MgCdBe2S4 (P3m1) / SevenNet-l3i5+D3(BJ) (machine-learned potential) / energy of formation: -0.99 eV/atom
cesium hexafluorostannate(IV) (Fm-3m, #225) / DFT-PBEsol / calculated band gap: 5.81 eV
Y2CoPdC (P4/mmm) / DFT-PBEsol / volume: 17.1 Å³/atom
Mn2Co3NiAu2N (Fmm2, #42) / DFT-r2SCAN / volume: 12.3 Å³/atom
cobalt digermanide (I4/mcm, #140) / RPA@r²SCAN / energy of formation: -0.03 eV/atom
AlB5N4P2 (P-6m2, #187) / DFT-HSE06 / calculated band gap: 1.48 eV
Cd3Zn5S6Te2 (P3m1), +0.8% biaxial strain in the (0001) plane / DFT-HSE06 / strain normal to the (0001) plane: -0.543 %
tin germanide (SnGe2) (P6222, #180) / DFT-PBEsol / density of states within about 0.2 eV of the Fermi level: 0.464 states/eV per atom
CaP2GeO6 (R-3, #148) / MACE-MPA-0 (machine-learned potential) (remark: doubtful: it relaxed to a cell whose proportions differ from the given one's by over 8%; without LO-TO splitting) / top optical phonon: 922 cm-1
barium lanthanum iron oxide (BaLaFe2O6) (P4/mmm, #123) / DFT-PBEsol / net moment: 0.67 μB/atom
Cd3ZnS2Te2 (R3m), +1% biaxial strain in the (0001) plane / TPSS / calculated smallest direct gap: 0.352 eV
RbVBr3 (P63/mmc), +0.75% uniaxial strain along [1-100] / DFT-PBEsol / volume: 29.6 Å³/atom; vs experiment: unstrained RbVBr3 (P63/mmc): volume 29.85 Å³/atom (diffraction)
lithium nickel nitride (Li4NiN2) (Immm, #71) / PET-OMat-S (machine-learned potential) (remark: not the ground state) / lowest optical phonon at the zone centre (negative if imaginary): 178.8 cm⁻¹
Cd3Zn intermetallic (Fm-3m, #225) / DFT-PBEsol / volume: 19.8 Å³/atom
Ti2WCu6 intermetallic (P6/mmm, #191) / DFT-r2SCAN / density: 9.429 g/cm³ / mean distance to the nearest neighbour: 2.460 Å / lattice constant a: 7.297 Å / lattice constant c: 2.524 Å / mean distance from the W site to its 14 nearest neighbours: 2.706 Å
BaYCuS2Te (Cmcm, #63), using the BaLaCuS2Te cell parameters / SCAN0 / calculated smallest direct gap: 2.363 eV